r²SCAN gives tetragonal HfSiO4 (hafnium(IV) silicate) (I4_1md, #109) a formation energy of -3.2 eV/atom. As measured, HfSiO4 (hafnon (zircon structure), I41/amd) has a formation enthalpy of -2050.6 kJ/mol (298 K, drop solution calorimetry).
AM05 predicts that orthorhombic Fe3NiB2 (Fmm2, #42) (shear strain of +3.38% between the [001] and [100] directions) has a density of states within about 0.2 eV of the Fermi level of 0.739 states/eV per atom, a spin polarisation near the Fermi level of -18.40 % and a largest spin moment on one atom of 1.994 μB.
PET-OMAD-S (machine-learned potential) predicts that hexagonal CdCu5 (P6/mmm, #191) has a volume of 14 Å³/atom.
MACE-MPA-0 (machine-learned potential) gives orthorhombic Sc3Co2Ge3 (Cmcm, #63) (ε_biax = -1% in the (001) plane) a volume of 16 Å³/atom. When unstrained Sc3Co2Ge3 (Cmcm) is measured, the volume is 16.76 Å³/atom (diffraction).
PBE gives monoclinic Zr2TiSnS8 (C2/m, #12) (ε_biax = +1.6% in the (100) plane) a lattice constant a of 12.36 Å, a lattice constant b of 7.522 Å, a lattice constant c of 7.402 Å, a density of 3.528 g/cm³, a mean distance to the nearest neighbour of 2.518 Å and a shortest distance from Ti to its first shell of neighbours of 2.468 Å.
SevenNet-l3i5 (machine-learned potential) gives trigonal BaSr2O3 (P-3m1, #164) (-1% [0001] uniaxial strain) (remark: without LO-TO splitting) a highest zone-center phonon frequency of 398 cm-1.
SevenNet-l3i5 (machine-learned potential) gives cubic lead hafnium oxide (Pm-3m, #221) (at 5 GPa) a longitudinal speed of sound in a polycrystal of 5.423 km/s, a transverse speed of sound in a polycrystal of 2.914 km/s and an elastic Debye temperature of 402.4 K.
LDA gives hexagonal SbVTe4 (P-6m2, #187) a net magnetic moment of 0.1 μB/atom.
HSE03 gives tetragonal Sr2TiZnO6 (P4/mmm, #123) a computed band gap of 0.0 eV.
GW (G0W0@PBE) gives cubic RbF (rubidium fluoride) (Fm-3m, #225) a computed band gap of 9.3 eV. As measured, RbF (Fm-3m) has a band gap of 10.4 eV.
r²SCAN+rVV10 gives monoclinic Sc5AlN6 (C2/m, #12) (remark: doubtful: it includes the strain energy of another functional's geometry) a formation energy of -2.1 eV/atom.
PET-MAD-S 1.6 (machine-learned potential) predicts that monoclinic Ni3Te2 (P2_1/m, #11) (ε_biax = +0.5% in the (001) plane) has a volume of 17 Å³/atom. Measurements on unstrained Ni3Te2 (P21/m) find a volume of 17.41 Å³/atom (diffraction).
r²SCAN+rVV10 predicts that monoclinic ordered Sn0.125Ge0.875Se (Cm, #8) (ε_biax = +2.4% in the (001) plane) has a volume of 25 Å³/atom.
r²SCAN predicts that a sheet of Ga6TeSe2S3 (+1.6% uniaxial strain along a shortest lattice vector) has a computed smallest direct gap of 2.275 eV.
LDA predicts that orthorhombic ordered Ta0.5Nb0.5Mo (Pmmm, #47) has a formation energy of -0.1 eV/atom.
PBEsol predicts that tetragonal Li2CaSiO4 (lithium calcium orthosilicate) (I-42m, #121) has a volume of 10 Å³/atom. As measured, it has a volume of 10.33 Å³/atom (diffraction).
rev-vdW-DF2 gives hexagonal MoAsI (P-6m2, #187) a formation energy of 0.1 eV/atom.
PBE gives Cs2HfI6 (Fm-3m) (+2% biaxial strain in the (110) plane) a computed smallest direct gap of 2.253 eV.
SevenNet-l3i5+D3(BJ) (machine-learned potential) predicts that tetragonal SrTiO3 (strontium titanium trioxide) (P4mm, #99) has a volume of 12 Å³/atom. Measurements on SrTiO3 (Pm-3m) find a volume of 11.91 Å³/atom (diffraction).
MACE-MPA-0 (machine-learned potential) gives tetragonal BaSbPO2 (P4/mmm, #123) an elastic constant C44 of 17.85 GPa, a Poisson's ratio (Hill average) of 0.281, a longitudinal speed of sound in a polycrystal of 4.615 km/s, a transverse speed of sound in a polycrystal of 2.545 km/s and an elastic Debye temperature of 312.8 K.
PBEsol gives TiSiO4 (P63mc) (-0.5% biaxial strain in the (0001) plane) a strain normal to the (0001) plane of 0.586 %.
MACE-MPA-0 (machine-learned potential) predicts that trigonal ordered CdS0.5Se0.25Te0.25 (P3m1, #156) (remark: without LO-TO splitting) has a highest zone-center phonon frequency of 258 cm-1.
PET-OMat-S (machine-learned potential) predicts that tetragonal WRu6 (I4/mmm, #139) has a volume of 14 Å³/atom.
PBEsol gives tetragonal BVO4 (I-4, #82) (+0.8% [110] uniaxial strain) a lowest optical phonon at the zone centre (negative if imaginary) of 74.60 cm⁻¹, a mean electronic relative permittivity of 3.543 and a long-wavelength refractive index (mean over directions) of 1.882.
PBEsol predicts that γ-nickel has a density of states within about 0.2 eV of the Fermi level of 1.616 states/eV per atom, a mean Fermi velocity of 2.942 10⁵ m/s, a spin polarisation near the Fermi level of -79.19 %, a shear modulus (Hill average) of 110.7 GPa, a Young's modulus (Hill average) of 286.5 GPa and an elastic constant C11 of 323.4 GPa. Experimentally, it has a shear modulus of 73 GPa (approximate, depends on sample preparation), a Young's modulus of 210 GPa (fcc) and a C11 of 247 GPa (cubic, single crystal, 298 K).
PBEsol predicts that spinel copper(II) gallate (Fd-3m, #227) has a formation energy of -1.5 eV/atom. In experiments on it, the formation enthalpy is -1228 kJ/mol (298 K).
WC gives monoclinic Li2AgF3 (C2/m, #12) a computed band gap of 2.0 eV.
PET-OMat-S (machine-learned potential) predicts that monoclinic Li2FeO3 (C2/m, #12) (ε_biax = +1% in the (001) plane) has a volume of 9 Å³/atom.
PBE gives TaNbP2 (Imm2) (remark: doubtful: it includes the strain energy of another functional's geometry) a formation energy of -1.0 eV/atom.
PBE gives cubic ordered InSb0.25As0.75 (P-43m, #215) a mean distance to the nearest neighbour of 2.708 Å, a lattice constant a of 6.285 Å and a mean distance from the In site to its 4 nearest neighbours of 2.722 Å.
PBEsol predicts that infinite-layer CaFeO2 (P4/mmm, #123) (in the CaCuO2 lattice) has a mean distance to the nearest neighbour of 2.054 Å and a mean distance from the Fe site to its 4 nearest neighbours of 1.912 Å.
HSE06 gives trigonal ordered Ge0.875Si0.125 (P3m1, #156) (ε_biax = +2% in the (0001) plane) (remark: doubtful: the step to a band edge, which was taken from another method's bands, may not hold here) a computed band gap of 0.0 eV.